DFT results

| Formula | Space group | System | Method | Remark | Ionization energy [eV] | measured |
|---|---|---|---|---|---|---|
| In3PAsSb | #44 | (010) facet, 8.7 Å thick | HSE03 | - | 5.0 | - |
| Hf3S5Te | - | 2D sheet | DFT-LDA | doubtful | 6.1 | - |
| ordered GeS0.5Se0.5 | #11 | 2D sheet, 1 ML | HSE06@PBE | - | 4.9 | GeS0.5Se0.5 (alloy, Pnma): ionisation energy = 5.6 eV (XPS) |
| AuBr | - | sheet | DFT (PBEsol) | - | 5.2 | - |